Q: What does DFT-r2SCAN give for a (010)-oriented surface of H$_4$HfZr [#12] (5.3 Å thick)?
A: The N(E) within ~0.2 eV of E$_F$ is 0.311 states/eV per atom.

Q: What does DFT-PBE give for a Zr substitutional on Sn (site 1 of 2) in a sheet of S$_4$Se$_2$Sn$_3$ (1 of 12 replaced)?
A: The ionization energy is 6.52 eV.

Task: estimate the PET-OMat-S (machine-learned potential) result for a neutral Ga antisite on the In site (site 2 of 2) in Al$_2$As$_5$GaIn$_2$ [#8] (30-atom supercell, referenced to the pure elements).
Answer: energy of formation -0.32 eV

Task: estimate the DFT-PBE result for GaInP$_2$ [#8].
Answer: hole conductivity effective mass (directional harmonic mean) 0.171 m₀

Q: What does DFT-PBEsol give for Fe$_3$Mn$_3$P$_2$Sb [#174]?
A: The average volume per atom is 12.3 Å³ per atom.

Q: What does MACE-MPA-0 (machine-learned potential) give for Co$_4$NbTa [#164]?
A: The formation energy from the elements is -0.19 eV/atom.

Q: What does DFT-r2SCAN give for a C substitutional on N (next to 3 Al and 1 In) in AlInN$_2$ [#156] (1 of 18 replaced)?
A: The energy of substitution is 4.01 eV.

Task: estimate the MACE-MPA-0 (machine-learned potential) result for a 2D sheet of Al$_6$SSe$_2$Te$_3$ (remark: doubtful: the cell and its end members may not have kept one structure).
Answer: enthalpy of mixing from the two-dimensional end members Al$_2$TeSe and Al$_2$TeS of the same structure type -2.826 meV per atom

Task: estimate the PBEsol+U result for Li$_2$MnO$_2$ [#164].
Answer: maximum local spin moment 4.555 μB

Q: What does DFT-PBEsol give for CsK3Pb2O6 [Pm]?
A: The ρ$_{calc}$ is 5.383 g cm⁻³, the mean nearest-neighbor separation is 2.297 Å, the lattice parameter a is 6.321 Å, the b-axis length is 6.009 Å, the cell length c is 6.658 Å and the conventional unit-cell parameter β is 111.9 deg.

Q: What does DFT-r2SCAN give for HfWCN [P3m1]?
A: The lattice parameter a is 2.987 Å and the cell length c is 5.784 Å.

Q: What does PBE+D3(BJ) give for AsFH$_4$ [#36]?
A: The average volume per atom is 25.5 Å³ per atom.

Q: What does DFT-r2SCAN give for the (100) surface of FeNiB2 [Pmn21] (7.7 Å film) (remark: doubtful: it includes the strain energy of another functional's geometry)?
A: The surface formation energy is 3.23 J/m².

Task: estimate the DFT-PBEsol result for a (110)-oriented surface of Co$_3$Ni [#123] (5.2 Å thick).
Answer: workfunction 4.87 eV

Q: What does AM05 give for a vanadium substitutional on Ti in half-Heusler PtSnTi (1 of 8 replaced)?
A: The total spin moment m$_s$ of the cell is 1 μB and the maximum local spin moment is 1.335 μB.

In the lab, S2Ta (P63/mmc) shows a work function of 5.6 eV.
Q: What does rSCAN give for a 2D sheet of S$_2$Ta [#166] (2-layer stack)?
A: The workfunction is 5.24 eV.

Task: estimate the DFT-PBE result for a (100)-oriented surface of HfO$_2$ [#137] (7.2 Å thick).
Answer: mean nearest-neighbor separation 2.029 Å, height difference between the highest and lowest nuclei in the film 5.708 Å and smallest interatomic separation 2.012 Å

Task: estimate the DFT-r2SCAN result for the (11-20) surface of CuZnSTe [R3m] (7.6 Å film).
Answer: EA 5.27 eV

Q: What does PBE+D3(BJ) give for a B substitutional on Si in Ge$_3$N$_8$Si$_3$ [#174] (1 of 6 replaced) (remark: doubtful: it includes the strain energy of another functional's geometry)?
A: The energy of substitution is 2.93 eV.

Task: estimate the DFT (LDA) result for a 2D sheet of Bi$_3$Sb$_3$Se$_4$Te$_5$ (remark: doubtful).
Answer: EA 4.68 eV

Task: estimate the LDA+SOC result for a neutral Al vacancy in AgAl [R-3m] (32-atom cell, Al-rich) (remark: doubtful: it includes the strain energy of another functional's geometry).
Answer: energy of formation 1.04 eV

Q: What does PBE+D3(BJ) give for Mo4S3Se4Te [P3m1]?
A: The calculated energy gap between occupied and unoccupied states is 0.000 eV.

Task: estimate the DFT-r2SCAN result for a (010)-oriented surface of MoSi$_8$W$_3$ [#71] (11.8 Å thick).
Answer: calculated electronic band gap 0.00 eV

Q: What does DFT-r2SCAN give for Cl$_8$Cs$_4$HgZn [#6] (remark: doubtful: it includes the strain energy of another functional's geometry)?
A: The formation energy from the elements is -1.80 eV/atom.